Computed values

With r²SCAN, we obtain for PbV4Se8 (C2/m) a volume of 24.3 Å³/atom. With r²SCAN, we obtain for Sc2Mg3Ga3 (Pm) a volume of 19.0 Å³/atom. With r²SCAN+rVV10, we obtain for Tl2AgMgBr5 (Cmc21) a volume of 29.1 Å³/atom. Calculations on BaEr₂Se₄ (Pnma, No. 62) with r²SCAN+rVV10 yield a volume of 28.0 Å³/atom. Experiment gives it a volume of 27.92 Å³/atom (100 K, diffraction). With r²SCAN, we obtain for ZnSc3N2 (P63/mmc) a volume of 14.3 Å³/atom. Calculations on CaPt₃As (I4mm, No. 107) with r²SCAN yield a volume of 18.4 Å³/atom. Calculations on Bi4MnSe7 (C2/m) with r²SCAN+rVV10 yield a volume of 27.4 Å³/atom. Calculations on Sc₄ZnGa (P2₁/m, No. 11) with r²SCAN yield a volume of 20.5 Å³/atom. With r²SCAN, we obtain for Li2BaAl2Ge2 (R-3m) a volume of 20.8 Å³/atom. With r²SCAN+U, we obtain for SrVF6 (P-1) a volume of 12.5 Å³/atom. With r²SCAN+rVV10, we obtain for RbAsPo₂ (R-3m, No. 166) a volume of 36.0 Å³/atom. Calculations on C24H36CoN2O8 (P1) with r²SCAN+rVV10 yield a volume of 8.6 Å³/atom.